DFT results

When TiPtIn (P6$_3$/mmc) is calculated with DFT-LDA, the density of states within about 0.2 eV of the Fermi level is 0.663 states/eV per atom.
We ran PBEsol+DMFT on Ta$_2$Al$_5$Co (Cmmm) (remark: not the ground state) and found that its largest lasting moment of a d shell in the paramagnet is 1.066 μB, its largest instantaneous moment of a d shell is 1.698 μB and its mass enhancement of the quasiparticles is 1.767.
We ran PET-MAD-S 1.6 (machine-learned potential) on RhCu3 (Pmm2) and found that its lowest optical phonon at the zone centre (negative if imaginary) is 107.4 cm⁻¹.
When Hf$_2$SnS$_3$Te$_3$ (P3m1) is calculated with rVV10+SOC, the density of states within about 0.2 eV of the Fermi level is 0.349 states/eV per atom.
We ran rVV10 on SbAs$_3$O$_4$F$_4$ (P1) and found that its calculated smallest direct gap is 3.889 eV.
When Co$_2$CdGe$_2$ (C2/m) is calculated with PET-OMat-S (machine-learned potential), the volume is 15.4 Å³/atom.
When MgPt$_2$In (I4/mmm) (biaxial ε$_∥$ = +1.5%, (001) plane) is calculated with SevenNet-l3i5 (machine-learned potential), the volume is 17.0 Å³/atom.
We ran PET-MAD-S 1.6+D3(BJ) (machine-learned potential) on GeO$_2$ (Ibam) (at a pressure of 6 GPa) (remark: without LO-TO splitting) and found that its top optical phonon is 829 cm-1. Experimentally, GeO2 (rutile-type, P42/mnm) at ambient pressure has a highest zone-centre phonon of 873 cm⁻¹ (300 K, micro-Raman spectroscopy).
When Ag$_3$Zn$_2$Al (Cmmm) is calculated with r2SCAN meta-GGA, the density of states within about 0.2 eV of the Fermi level is 0.195 states/eV per atom.
We ran optPBE-vdW on Mg$_2$InHf$_3$Ir$_6$ (Immm) and found that its density of states within about 0.4 eV of the Fermi level is 0.289 states/eV per atom and its energy of mixing from MgHfIr2 and InHfIr2 in the Fm-3m structure is 14.72 meV/atom.
We ran HISS on TiCu2Al (F-43m) and found that its volume is 13.6 Å³/atom. When TiCu2Al (Fm-3m) is measured, the volume is 13.66 Å³/atom (diffraction).
We ran optPBE-vdW on La$_2$NiPtZn (Cm) and found that its volume is 22.3 Å³/atom.
When Th$_2$NAsO (P3m1) is calculated with DFT-LDA, the calculated band gap is 0.79 eV.
We ran SevenNet-l3i5 (machine-learned potential) on Cu$_2$Ga$_2$O$_5$ (R3m) and found that its energy of formation is -1.13 eV/atom.
When TaRu$_2$In (Fm$\bar{3}$m) is calculated with SOGGA11, the volume is 16.3 Å³/atom.
When Ba$_4$SrAu$_2$S$_4$O$_4$ (Immm) is calculated with MACE-MPA-0 (machine-learned potential), the highest zone-centre vibration of the computed cell is 431.6 cm⁻¹.
When TiMo2Al (F-43m) is calculated with EAM (force field), the lowest optical phonon at the zone centre (negative if imaginary) is 170.5 cm⁻¹.
We ran DFT (PBEsol) on Sr2IBr3 (P-4m2) and found that its elastic constant C13 is 14.31 GPa, its elastic constant C33 is 59.64 GPa, its elastic constant C44 is 1.88 GPa and its Poisson's ratio (Hill average) is 0.387.
We ran SevenNet-l3i5 (machine-learned potential) on LaPtBi$_2$ (P4/nmm) and found that its bulk modulus is 58 GPa.
When KCdF$_2$Br (P4/mmm) is calculated with PET-MAD-S 1.6 (machine-learned potential), the energy of formation is -2.24 eV/atom.
We ran DFT (PBEsol) on TlZnRhI$_6$ (P312) and found that its bulk modulus is 19 GPa.
When Hg$_2$BeSeTe$_2$ (Imm2) (at a pressure of 3 GPa) is calculated with r2SCAN meta-GGA, the volume is 27.2 Å³/atom.
We ran HSE06+D3(BJ) on ZrSn$_3$S$_7$Se (P3m1) (shear strain of +3.38% between the [11$\bar{2}$0] and [1$\bar{1}$00] directions) and found that its calculated smallest direct gap is 1.651 eV, its energy relative to the unstrained cell is 4.267 meV/atom and its shear stress is 1.838 GPa.
When FeInAl$_2$ (I4/mmm) is calculated with HSE06 hybrid DFT (remark: doubtful; without LO-TO splitting), the top optical phonon is 266 cm-1.
We ran PET-MAD-S 1.6 (machine-learned potential) on TiNbCN (I$\bar{4}$m2) and found that its shear modulus (Hill average) is 160.0 GPa, its Young's modulus (Hill average) is 399.1 GPa, its elastic constant C11 is 567.6 GPa, its elastic constant C12 is 109.3 GPa, its elastic constant C13 is 110.0 GPa and its elastic constant C33 is 573.1 GPa. When TiNbCN (alloy, Fm-3m) is measured, the Young's modulus is 460 GPa (sound velocity).
We ran DFT (PBEsol) on Ag2ZnSnTe4 (I-42m) and found that its elastic constant C44 is 21.23 GPa, its Poisson's ratio (Hill average) is 0.357, its longitudinal speed of sound in a polycrystal is 3.310 km/s, its transverse speed of sound in a polycrystal is 1.561 km/s and its elastic Debye temperature is 166.1 K.
When HfTi$_2$C$_2$N (P3m1) is calculated with HSE06 hybrid DFT (remark: doubtful: it includes the strain energy of another functional's geometry), the energy of formation is -1.31 eV/atom.
When Ac$_4$N$_2$S$_3$ (C2/m) is calculated with r2SCAN meta-GGA, the lowest optical phonon at the zone centre (negative if imaginary) is 61.78 cm⁻¹, the mean electronic relative permittivity is 5.494 and the long-wavelength refractive index (mean over directions) is 2.344.
When B$_4$N$_2$PAs (P3m1) is calculated with r2SCAN meta-GGA, the energy of formation is -0.14 eV/atom.
When Mg$_4$AuCu (I422) is calculated with r2SCAN meta-GGA, the volume is 18.9 Å³/atom.
When YInO$_3$ (Pnma) (biaxial ε$_∥$ = +0.8%, (010) plane) is calculated with r2SCAN meta-GGA, the calculated smallest direct gap is 3.386 eV.
When NbGa3 (I4/mmm) (+0.8% uniaxial strain along [001]) is calculated with HSE06 hybrid DFT (remark: without LO-TO splitting), the top optical phonon is 250 cm-1.